α-Ca (110), film thickness 5.9 Å
functional: PBE
density of states within about 0.2 eV of the Fermi energy: 1.624 states/eV per atom

Nb₂O₅ (space group P2₁/m), 2D sheet, 1 ML
functional: PBE
electron effective mass: 0.71 m₀

matlockite-type PbFBr
functional: PBEsol
theoretical bandgap: 2.42 eV

SnTiO₄ (010) (space group Cmmm), film thickness 10.0 Å
functional: LDA
E_surf: 1.06 J/m^2

ZrHfN₂I₂ (space group R3m), neutral Zr vacancy (V_Zr), 24-atom supercell
functional: PBE+D3(BJ)
remark: doubtful: the moment doesn't fit the electron count, so bands are partly filled on this k-mesh
theoretical max. energy gap near EF: 1.447 eV
theoretical occupied-unoccupied gap: 0.000 eV

GaGeTe (space group R-3m), sheet, 2 layers
functional: HSE06
theoretical smallest direct gap: 1.212 eV

TiZrSr₂O₆ (space group I4/m), substitutional Ba impurity at the Sr site (Ba_Sr), substitution level 1/6
functional: PBEsol0
theoretical max. energy gap near EF: 4.766 eV
theoretical occupied-unoccupied gap: 4.766 eV

CaZrNP (space group R3m), (11-20) surface, 7.1 Å film
functional: PBE
average distance from each atom to its closest neighbor: 2.251 Å
z_max − z_min of the slab's atomic positions: 6.454 Å
closest atom–atom distance: 2.015 Å

InS (space group P6₃/mmc)
functional: r2SCAN+D3(BJ)
V/N: 26.5 Å³ per atom
expt.: InS (Pnnm): volume = 23.29 Å³/atom (diffraction)

NbTiC₂ (space group P4/mmm), neutral Nb vacancy (V_Nb), 32-atom supercell
functional: PBEsol
density of states within about 0.4 eV of the Fermi energy: 0.301 states/eV per atom

MgZnCd2O4 (space group Amm2)
functional: r2SCAN
average bond length from Cd to its 4 closest atoms: 2.203 Å

Al₄P₃As (112̄0) (space group R3m), film thickness 9.8 Å
functional: r2SCAN
theoretical bandgap: 1.24 eV